Er2Te4O11 (C2/c): theory against experiment

### Volume
| source | value | notes |
|---|---|---|
| hybrid DFT (HSE06) | 14.43 Å³/atom | calculated |
| DFT (r2SCAN) | 14.26 Å³/atom | calculated |
| lab | 14.23 Å³/atom | diffraction |